1. B1 rubidium fluoride: PBE0 K0 27 GPa; vs expt.: bulk modulus = 27.33 GPa (298 K, adiabatic)
2. B33 PtHf: BLYP mean atomic volume 20 A^3/atom; vs expt.: PtHf (Pm-3m): volume = 16.85 Å³/atom (diffraction)
3. zincospiroffite (Zn2Te3O8): HSEsol calculated E_gap 4.8 eV; vs expt.: band gap = 3.75 eV (single crystal, optical absorption)
4. Cd4P2I3 (Pbca): PBE+D3 enthalpy of formation -0.3 eV atom⁻¹
5. Heusler SnVNi2: rVV10 V spin moment 0.90 μB
6. SnCdNa2S4 (C2): vdW-DF-cx (remark: it relaxed far from the starting structure) mean atomic volume 23 A^3/atom
7. Tl2TeBr6 (P4/mnc): OFR2 mean atomic volume 32 A^3/atom; vs expt.: volume = 33.10 Å³/atom (diffraction)
8. hexagonal Laves phase Os2La: r²SCAN E_coh 6.74 eV atom⁻¹
9. rhombohedral BiFeO3 (R3c): revTPSS lattice parameter a 5.575 Å, c-axis length 13.705 Å; vs expt.: a = 5.58, c = 13.874 Å (rhombohedral R3c, powder, XRD Rietveld)
10. enargite-type copper(I) tetrathiophosphate, at the r2SCAN geometry: an optimally tuned hybrid with spin-orbit coupling calculated E_gap 2.4 eV
11. pyrite-type nickel disulphide: PBE0 calculated direct band gap 3.27 eV
12. BiRbGeS4 (P21/c): B3LYP (remark: it relaxed far from the starting structure) mean atomic volume 33 A^3/atom; vs expt.: volume = 27.41 Å³/atom (153 K, diffraction)